Computed values

AlAs$_2$Ga$_3$Sb$_2$ [R3m] was studied in AK13, where its calculated lowest direct bandgap equals 0.427 eV.
Within HSE06, the magnesium cadmium tin sulfide Mg$_2$CdSn$_2$S$_5$ [R3m] is found to have a calculated lowest direct bandgap of 1.193 eV.
Within HSE06, the calcium hafnium titanium oxide Ca$_2$HfTiO$_6$ [I4/m] (+1.6% axial strain in the [100] direction) is found to have a calculated lowest direct bandgap of 4.538 eV, an energy difference ΔE with respect to the unstrained lattice of 1.987 meV per atom and a σ$_{uniaxial}$ (tensile > 0) of 3.578 GPa.
As measured, AlH3 (R-3c) at ambient pressure has an optical gap of 3.72 eV (powder, UV-vis diffuse reflectance absorption edge). alpha-AlH$_3$ (under 5 GPa) was studied in GW (G0W0 from PBEsol), where its calculated lowest direct bandgap equals 5.029 eV.
CdS$_2$Se$_3$Zn$_4$ [Imm2] was studied in r2SCAN0, where its calculated lowest direct bandgap equals 3.278 eV.
Within r2SCAN+rVV10, Mo$_4$SSe$_3$Te$_4$ [Cm] is found to have a calculated lowest direct bandgap of 1.110 eV.
Within DD-r2SCANH, AgC$_2$KN$_2$ [R$\bar{3}$m] is found to have a calculated lowest direct bandgap of 7.381 eV.
the rubidium lead chloride Rb$_2$PbCl$_4$ [C2/m] was studied in PBEsol, where its calculated lowest direct bandgap equals 3.357 eV.
Ag3ClI2 [Imm2] was studied in DD-r2SCANH, where its calculated lowest direct bandgap equals 2.913 eV.
As measured, GeO2 (rutile, P42/mnm) has a band gap of 4.68 eV (10 K, optical absorption). GeO$_2$ [Pbca] was studied in TPSS, where its calculated lowest direct bandgap equals 2.212 eV.
Within rev-vdW-DF2, PoSe$_2$ [R$\bar{3}$m] (uniaxial [1$\bar{1}$00] strain of +3%, laterally clamped) (remark: doubtful: the gap is so narrow that the bands may be crossed or inverted) is found to have a calculated lowest direct bandgap of 0.146 eV.
the lead cadmium tin sulfide PbCdSnS$_3$ [P3m1] was studied in MS1, where its calculated lowest direct bandgap equals 0.714 eV.